When Pb4H8N2S2 [C2/c] is calculated with GW (G0W0@r2SCAN), the calculated band gap is 2.8 eV.

When Ba₃SrSn₂O₆ [P-3m1] is calculated with EV93, the hole mass (harmonic mean over directions) is 0.918 m_e.

We ran PET-MAD-S 1.6 (machine-learned potential) on ZnCuAg₃ [Cm] (remark: without LO-TO splitting) and found that its highest zone-center phonon frequency is 176 cm⁻¹.

We ran HSE06 on CsBiSSe [R3m] (+0.8% biaxial strain in the (0001) plane) and found that its calculated band gap is 1.7 eV.

When TeSO4 [C2/c] (at 4 GPa) is calculated with HSE06+D3, the calculated smallest direct gap is 3.979 eV and the hole mass (harmonic mean over directions) is 2.530 m_e.

We ran r2SCAN on HfWSeTe₃ [Pm] (remark: doubtful: it includes the strain energy of another functional's geometry) and found that its formation energy is -0.5 eV per atom.

We ran PBEsol on Ag₃Ru₄ [R-3m] and found that its density is 11.69 g/cm³, its mean distance to the nearest neighbour is 2.614 Å, its lattice constant a is 2.726 Å, its lattice constant c is 48.20 Å and its mean distance from the Ru site to its 12 nearest neighbours is 2.716 Å.

When C₅H₈Te₃ [C2/c] (at 6 GPa) is calculated with HSE06+D3, the lattice constant a is 10.64 Å, the lattice constant b is 8.059 Å, the lattice constant c is 8.660 Å, the density is 4.144 g/cm³, the mean distance to the nearest neighbour is 1.322 Å and the shortest distance from Te to its first shell of neighbours is 2.019 Å.

When HfVSn2S8 [P3m1] is calculated with LDA (remark: doubtful: the smearing may have much effect on the result), the net magnetic moment is 0.1 μB per atom.

We ran PBEsol on Ba₆Sr₅CaMg₄ [C2/m] (+2% biaxial strain in the (010) plane) and found that its density of states within about 0.4 eV of the Fermi level is 1.314 states/eV per atom and its mean in-plane stress, positive in tension is 0.275 GPa.

We ran rMS-RPBEl on hexagonal tantalum diboride and found that its volume is 9 Å³ per atom. As measured, TaB2 (P6/mmm) has a volume of 8.98 Å³/atom (diffraction).

We ran PET-OMat-S (machine-learned potential) on LuPtC₂ [P4/nmm] and found that its volume is 13 Å³ per atom.